Formula  Space group  System  Method  Remark  Result  expt.
B4 MgO  -  biaxial ε∥ = +0.75%, (0001) plane  HSE03  -  calculated band gap 4.66 eV  unstrained MgO (rocksalt, Fm-3m): band gap = 7.5 eV (direct)
IrCo2RuSi8  Pmmm  -  r²SCAN+rVV10  -  volume 13.6 Å3/atom  -
ZrEuO2Cl2  P4mm  -  r²SCAN  doubtful  DOS near EF (about ±0.2 eV) 0.460 states/eV per atom; spin polarization near EF 81.56 %  -
Ti2ZrPb3O9  Pm  -0.8% [001] uniaxial strain  GGA-PBEsol  -  cell parameter a 5.812 Å; cell length b 3.970 Å; unit-cell parameter c 8.865 Å; density 8.015 g/cm3; nearest-neighbor distance averaged over all atoms 2.017 Å; shortest Ti–neighbor distance in the first coordination shell 1.753 Å  -
TiCoPtAl  Pmmm  -2.4% biaxial strain in the (001) plane  GGA-PBE  -  cell parameter a 3.288 Å; cell length b 3.935 Å; unit-cell parameter c 4.258 Å; density 9.913 g/cm3; nearest-neighbor distance averaged over all atoms 2.564 Å; shortest Ti–neighbor distance in the first coordination shell 2.564 Å  -
WCaBa2O6  I4/m  -  GGA-PBEsol  doubtful  directionally averaged hole effective mass (harmonic mean) 7.191 mₑ  -
Zn4MgS3Se2  R3m  +2.4% [1-100] uniaxial strain  AM05  -  calculated band gap 1.56 eV  -
HgMg3Te4  R3m  -  rev-vdW-DF2  -  calculated band gap 0.64 eV  -
GeSi2N4  Cc  -2.4% uniaxial strain along [010]  GGA-PBE  -  calculated band gap 3.33 eV  -
Zn2CdS2Se  P3m1  biaxial ε∥ = -1.2%, (0001) plane  GGA-PBEsol  -  volume 21.6 Å3/atom  -
cubic TiSrO3  -  -  SCAN  -  calculated minimum direct band gap 2.615 eV  smallest direct gap = 3.75 eV (perovskite, ellipsometry)
hexagonal BN  -  +1% [11-20] uniaxial strain  rev-vdW-DF2  -  volume 9.1 Å3/atom  unstrained BN (P63/mmc): volume = 9.04 Å³/atom (diffraction)
AlIn7N6Sb2  Pm  -  GGA-PBEsol  -  volume 18.9 Å3/atom  -
2H-SiGe  -  -2.25% [1-100] uniaxial strain  r²SCAN  -  energy relative to the unstrained structure 5.714 meV/atom; tension-positive uniaxial stress -3.798 GPa  -
SnGaInO5  P2/m  biaxial ε∥ = -4.5%, (001) plane  GGA-PBE  -  volume 12.8 Å3/atom  -
SnMg2SiO6  Cc  -  GGA-PBEsol  doubtful  directionally averaged hole effective mass (harmonic mean) 3.247 mₑ  -
GaTiO3  Pm-3m  -  r²SCAN  -  volume 11.3 Å3/atom  -
ZnSnO2  P4mm  at 3 GPa  r²SCAN+rVV10  -  cell parameter a 3.789 Å; unit-cell parameter c 4.217 Å; density 5.927 g/cm3; nearest-neighbor distance averaged over all atoms 2.037 Å; shortest O–neighbor distance in the first coordination shell 1.989 Å; maximum first-shell bond length around oxygen 2.182 Å  -
SnCd2ZnO4  P3m1  -  PET-OMat-S (machine-learned potential)  -  volume 16.5 Å3/atom  -
Bi2SeTe2  R-3m  -  LDA  -  formation enthalpy -0.30 eV atom⁻¹  formation enthalpy = -112 kJ/mol, or -0.232 eV/atom
Zn2Cd2S3Se  P3m1  -  GGA-PBEsol  -  volume 22.7 Å3/atom  -
CsMnCrF6  Imma  -  PBE+U  -  net magnetic moment μ 0.89 μ_B/atom  -
Bi2In5Ag3Au2  Cm  -  revPBE  -  DOS near EF (about ±0.4 eV) 0.366 states/eV per atom  -
HgCdTe2  R3m  -  GGA-PBEsol  -  cell parameter a 4.593 Å; unit-cell parameter c 22.46 Å; density 6.899 g/cm3; nearest-neighbor distance averaged over all atoms 2.808 Å; shortest Cd–neighbor distance in the first coordination shell 2.805 Å; maximum first-shell bond length around cadmium 2.805 Å  -